First-principles data

crystal & symmetry & system & theory & remark & result & measured \\
\hline
orthorhombic Sn$_{2}$GeSiO$_{8}$ & #35 & under biaxial strain of +2% in the (001) plane, other dimensions fixed & MACE-MPA-0 (machine-learned potential) & - & energy relative to the unstrained cell 9.695 meV/atom; mean in-plane stress, positive in tension 6.801 GPa & - \\
monoclinic CoNiB$_{2}$ & #11 & -0.8% uniaxial strain parallel to [001] & PBEsol & - & energy relative to the unstrained cell 0.546 meV/atom; uniaxial stress, positive in tension -2.797 GPa & - \\
zincblende mercury selenide & - & - & BLYP+D3(BJ) & - & volume 29.0 Å³ per atom & volume 27.98 Å³/atom (diffraction) \\
monoclinic cadmium metastannate & #12 & under biaxial strain of -1% in the (001) plane & r²SCAN & doubtful & hole mass (harmonic mean over directions) 2.778 m_e & - \\
cubic lead titanate & - & under an applied pressure of 8 GPa & r²SCAN & - & volume 11.8 Å³ per atom & PbTiO3 (P4mm) at ambient pressure: volume 12.62 Å³/atom (298 K, diffraction) \\
GeScSb3Te7 & P3m1 & - & PET-OMAD-S (machine-learned potential) & doubtful: it includes the strain energy of another functional's geometry & formation energy -0.33 eV per atom & - \\
trigonal Ga$_{4}$Se$_{3}$S & #156 & under biaxial strain of -2.4% in the (0001) plane & PBE+D3(BJ) & without LO-TO splitting & highest zone-center phonon frequency 340 cm⁻¹ & unstrained Ga4Se3S (alloy, P-6m2): highest zone-centre phonon 324.9 cm⁻¹ (300 K, Raman scattering) \\
InAlO3 & R3c & on the lattice of BiAlO3 & PBEsol & - & calculated smallest direct gap 1.935 eV & - \\
rutile zinc fluoride & #136 & +1.6% uniaxial strain parallel to [100] & PBEsol+D3(BJ) & - & mean electron effective mass 0.42 electron masses & - \\
tetragonal PbBi & #123 & - & PET-OMAD-S (machine-learned potential) & - & volume 30.2 Å³ per atom & - \\
monoclinic SnGeSi$_{2}$O$_{8}$ & #6 & uniaxial ε_[001] = +2.4%, ε$_{⊥}$ = 0 & r²SCAN & - & mean distance to the nearest neighbour 1.847 Å; shortest distance from Sn to its first shell of neighbours 1.994 Å; longest distance from Sn to its first shell of neighbours 2.120 Å & - \\
BaSr2Co3O6 & C2 & - & LDA & - & lattice constant a 9.608 Å; lattice constant b 5.492 Å; lattice constant c 6.512 Å; density 5.658 g/cm³; mean distance to the nearest neighbour 2.005 Å; β of the conventional cell 90.88 ° & - \\
monoclinic TaNb$_{3}$C$_{4}$ & #12 & - & r²SCAN & - & volume 11.2 Å³ per atom & - \\
monoclinic Pd$_{2}$Se$_{3}$S & #4 & uniaxial ε_[010] = +1%, ε$_{⊥}$ = 0 & rev-vdW-DF2 & - & energy relative to the unstrained cell 1.093 meV/atom; uniaxial stress, positive in tension 1.741 GPa & - \\
monoclinic Ta$_{2}$W$_{2}$CN & #10 & +1.5% uniaxial strain parallel to [100] & vdW-DF-C09 & - & calculated band gap 0.00 eV & - \\
rhombohedral InGaSeTe & #160 & under biaxial strain of -2.4% in the (0001) plane & PET-OMat-S+D3(BJ) (machine-learned potential) & - & energy relative to the unstrained cell 8.929 meV/atom; mean in-plane stress, positive in tension -2.119 GPa & - \\
hexagonal nickel antimonide & - & under biaxial strain of +2% in the (0001) plane & PBEsol & - & lattice constant a 3.992 Å; lattice constant c 4.989 Å; density 8.705 g/cm³; mean distance to the nearest neighbour 2.558 Å; shortest distance from Ni to its first shell of neighbours 2.495 Å; longest distance from Ni to its first shell of neighbours 2.620 Å & unstrained NiSb (breithauptite, NiAs type, P63/mmc): a = 3.938 Å (X-ray diffraction); unstrained NiSb (hexagonal, P63/mmc): density 8.23 g/cm³ \\
hexagonal InAl$_{3}$N$_{4}$ & #187 & - & PBE & - & mean electron effective mass 0.23 electron masses & - \\
tetragonal InNaO & #123 & - & MACE-MPA-0 (machine-learned potential) & - & volume 16.7 Å³ per atom & - \\
CaSc2Si2O8 & P-3c1 & -2.4% biaxial strain in the (0001) plane & PBE & - & volume 14.5 Å³ per atom & - \\
orthorhombic Cs$_{2}$CrS$_{2}$ & #72 & - & PET-OMat-S (machine-learned potential) & - & volume 33.6 Å³ per atom & - \\
Ga4PAs3 & I-42m & -3% biaxial strain in the (001) plane & GFN1-xTB (tight binding) & - & energy relative to the unstrained cell 12.84 meV/atom; mean in-plane stress, positive in tension -3.029 GPa & - \\
trigonal CrTiMoN$_{3}$ & #156 & - & MACE-MPA-0 (machine-learned potential) & - & volume 9.4 Å³ per atom & - \\
Sr2ZrFeO6 & Fm-3m & - & r²SCAN & - & formation energy -2.90 eV per atom & - \\
trigonal Al$_{3}$PAsSb & #156 & - & mBJ & - & hole mass (harmonic mean over directions) 0.301 m_e & - \\
VWTe$_{4}$ & - & nanosheet, in the unit cell of TaWTe$_{4}$ & LDA & - & density of states within about 0.2 eV of the Fermi level 0.805 states/eV per atom; spin polarisation near the Fermi level -6.91 %; largest spin moment on one atom 0.246 μB & - \\
rhombohedral PbHgTe$_{2}$ & #166 & - & r²SCAN & - & lattice constant a 4.480 Å; lattice constant c 21.71 Å; density 8.752 g/cm³; mean distance to the nearest neighbour 3.127 Å & - \\
rhombohedral SbScSe$_{2}$Te & #160 & - & PBE+D3(BJ) & - & bulk modulus 41 GPa & - \\
rhombohedral PbSnSSe & #160 & under an applied pressure of 1 GPa & r²SCAN & - & volume 26.3 Å³ per atom & - \\
orthorhombic Ru$_{2}$CoCu & #25 & - & LDA & - & density of states within about 0.2 eV of the Fermi level 1.200 states/eV per atom; mean Fermi velocity 2.527 10⁵ m/s; spin polarisation near the Fermi level -23.13 %; largest spin moment on one atom 1.294 μB & - \\
hexagonal Co$_{2}$AlNi & #187 & - & PBEsol & - & calculated band gap 0.00 eV & - \\
monoclinic LaZrC$_{4}$ & #12 & - & SevenNet-0 (machine-learned potential) & doubtful: it relaxed to a cell whose proportions differ from the given one's by over 8% & shear modulus (Hill average) 40.36 GPa; Young's modulus (Hill average) 109.3 GPa; Poisson's ratio (Hill average) 0.354; longitudinal speed of sound in a polycrystal 5.681 km/s; transverse speed of sound in a polycrystal 2.698 km/s; elastic Debye temperature 376.0 K & - \\